CeCo3B2 (P6/mmm), +1% biaxial strain in the (0001) plane; DFT-r2SCAN; atomic volume: 10.9 Å3/atom; vs measured: unstrained CeCo3B2 (P6/mmm): volume = 11.23 Å³/atom (diffraction)
TaTiCo6 (I4mm); EAM (force field); atomic volume: 12.5 Å3/atom
Cd3ZnSe4 (P-43m); DFT-PBEsol; electron effective mass: 0.06 m₀
InGa4P2As3 (Imm2); DFT-PBEsol; heat of formation: -0.30 eV atom⁻¹
Mo2FeB2 (P4/mbm); DFT-PBEsol; DOS within ~0.2 eV of EF: 0.527 states/eV per atom; spin polarization near the Fermi level: -37.41 %; maximum site-projected spin moment: 1.600 Bohr magnetons
Cd3SnSSe3 (Cm); MACE-MPA-0 (machine-learned potential); atomic volume: 23.9 Å3/atom
TlNiAlF6 (P312); CHGNet 0.3.0 (machine-learned potential); atomic volume: 16.0 Å3/atom
CaScMn2Ge2 (P-3m1), spins parallel; AM05; atomic volume: 18.4 Å3/atom
HfTaSnSe6 (Cm); HSE06+D3(BJ) (remark: doubtful: it includes the strain energy of another functional's geometry); heat of formation: -0.90 eV atom⁻¹
Ga2Te2ClBr (Cm); MS-PBEl; hole effective mass (harmonic mean over directions): 0.428 m₀
MgYRh2Ge2 (P-3m1); r2SCAN+SOC; atomic volume: 17.4 Å3/atom
Be2Zn2TeS3 (Cm); DFT-HSE06; theoretical Eg (direct): 2.232 eV
MgNi4Ga3 (R-3m); r2SCAN-L (remark: doubtful: it includes the strain energy of another functional's geometry); heat of formation: -0.35 eV atom⁻¹
BaLa2Ir (R-3m), +1% biaxial strain in the (0001) plane; vdW-DF-cx (remark: doubtful); average band velocity magnitude at EF: 2.990 10⁵ m/s
V6AlSn (R-3); DFT-HSE06; theoretical bandgap: 0.00 eV
NS (P2_1/c); r2SCAN+D3(BJ) (remark: doubtful); hole effective mass (harmonic mean over directions): 2.384 m₀
Cu5NiAl6 (Cmmm); OFR2; DOS within ~0.4 eV of EF: 0.223 states/eV per atom
Sc2TiCu (P4/mmm); AM05; DOS within ~0.2 eV of EF: 1.182 states/eV per atom; average band velocity magnitude at EF: 2.362 10⁵ m/s
Ti2CoCu (I4/mmm); DFT-PBEsol; magnetic moment: 0.12 μ_B/atom
AlSeCl (Pmmn), at 0.5 GPa; DD-r2SCANH; theoretical Eg (direct): 2.950 eV
Ta8Ru3Zn (P4/mmm); DFT (LDA); DOS within ~0.4 eV of EF: 0.749 states/eV per atom
La6CoSn2 (P-62m), +1.5% biaxial strain in the (0001) plane; DFT-r2SCAN; theoretical bandgap: 0.00 eV
MnRhO4 (P2_1); vdW-DF-cx (remark: doubtful: it includes the strain energy of another functional's geometry); heat of formation: -1.29 eV atom⁻¹
C14H4S12 (P-1); mTASK; theoretical Eg (direct): 1.925 eV